Computed values

compound, symmetry, case, functional, remark, theoretical energy band gap [eV], measured
triclinic CaGaAlSe2TeS, P1, -, GGA-PBEsol, -, 2.05, -
monoclinic Cu2GeSe3, Cc, "+1% uniaxial deformation along [100], cell otherwise fixed", HSE, -, 0.39, "unstrained Cu2GeSe3 (Cc): band gap = 0.81 eV (300 K, optical absorption edge)"
2H-WTe2, -, at a pressure of 4 GPa, LAK, -, 0.84, "WTe2 (6-layer polytype, Pmn21): band gap = 0.03 eV (film, doped, 2 layers, 10 K, ARPES)"
ZrCr2SiC4, P3m1, -, GGA-PBEsol, -, 0.00, -
tetragonal Ba3Al2O6, I4/mmm, -, HSE, -, 3.07, -
monoclinic B6As5Sb, Cm, (001)-plane biaxial strain: +2%, HSE12s, -, 1.21, -
N-Nb2O5, -, (001)-plane biaxial strain: -3.6%, LDA, -, 1.92, unstrained Nb2O5 (amorphous): band gap = 3.4 eV
NbWMn2, P4/mmm, P4/mmm order with 67% unlike pairs, HSE, -, 0.00, -
BaTi2O5, C2/m, +2.25% shear strain between [100] and [010], HSE, "doubtful: the cells may differ in a second way, such as a distortion that only some of them made, so their differences needn't come from the stated change", 3.53, "BaTi2O5 (C2): optical gap = 3.4 eV (roughly, at an unstated temperature, from the optical absorption edge, on a single crystal)"
CaTiF6, Fm-3m, +2% biaxial strain in the (001) plane, HSE, -, 6.94, -
tetragonal Ag2CuIn2, I4/mmm, -, r²SCAN, -, 0.00, -
In2Al2STe3, P3m1, +2% biaxial strain in the (0001) plane, LDA, -, 0.34, -
trigonal SrNiTeO6, P312, -, evGW0@r2SCAN, -, 3.54, -
orthorhombic Ni6Al5Ge, Cmmm, -, HSE, -, 0.00, -
C6H12N2S4, P-1, -, r2SCAN+D3(BJ), -, 0.62, -
cubic Sc2GeO4, Fd-3m, -, mBJ, -, 2.65, -
TaPt3, Pm-3m, +2% biaxial strain in the (110) plane, optB88-vdW, -, 0.00, -
triclinic Co3RuNi4Si4, P-1, (100)-plane biaxial strain: -1%, HSE, -, 0.00, -
tetragonal Ta2Ti2WRu3, P4mm, -, HSE, -, 0.00, -
hexagonal WSe2, P-6m2, -, DD-RSH-CAM, -, 1.65, "WSe2 (2H, P63/mmc): band gap = 1.2 eV"
triclinic CH3F2NOS, P-1, at a pressure of 0.5 GPa, B1WC, -, 6.90, -
orthorhombic SnGeSe2, Pmn2_1, "+1% uniaxial deformation along [100], cell otherwise fixed", rev-vdW-DF2, -, 0.50, -
cubic Sc5AgS8, F-43m, (111)-plane biaxial strain: +1%, revPBE0, -, 3.18, -
NiWO4, P2/c, -, HSE, not the ground state, 3.44, band gap = 2.97 eV (wolframite)
monoclinic In3Al2Sb3As2, Cm, (001)-plane biaxial strain: +1%, GGA-PBEsol, doubtful: the gap is so narrow that the bands may be crossed or inverted, 0.05, -
Ag, Im-3m, at 7.5 GPa, HSE, -, 0.00, "Ag (Fm-3m) at ambient pressure: band gap = 0 eV (a metal, no gap)"
orthorhombic Pb3SnS2Se2, Pmm2, +1% [100] uniaxial strain, HSE, -, 0.39, -
triclinic C10H16O5, P1, at a pressure of 2 GPa, rVV10, -, 5.38, -
alpha-TeO2, P4_12_12, +2% [001] uniaxial strain, HSE, -, 4.18, "unstrained TeO2 (P43212): band gap = 3.69 eV (powder, 295 K, diffuse reflectance)"
monoclinic Ti5Co2, C2/c, "+2% uniaxial deformation along [010], cell otherwise fixed", HSE, -, 0.00, -
orthorhombic In2Ga3P5, Imm2, "+1.6% (100) biaxial strain, out-of-plane dimension fixed", DD-RSH-CAM, -, 1.62, "Ga0.6In0.4P (alloy, F-43m): optical gap = 1.85 eV (continuous film 3-3.5 nm thick on GaP(111), ion-implanted and annealed, light absorption edge extrapolation)"
Li3BiTe4, I4/mmm, -, HSEsol, -, 0.00, -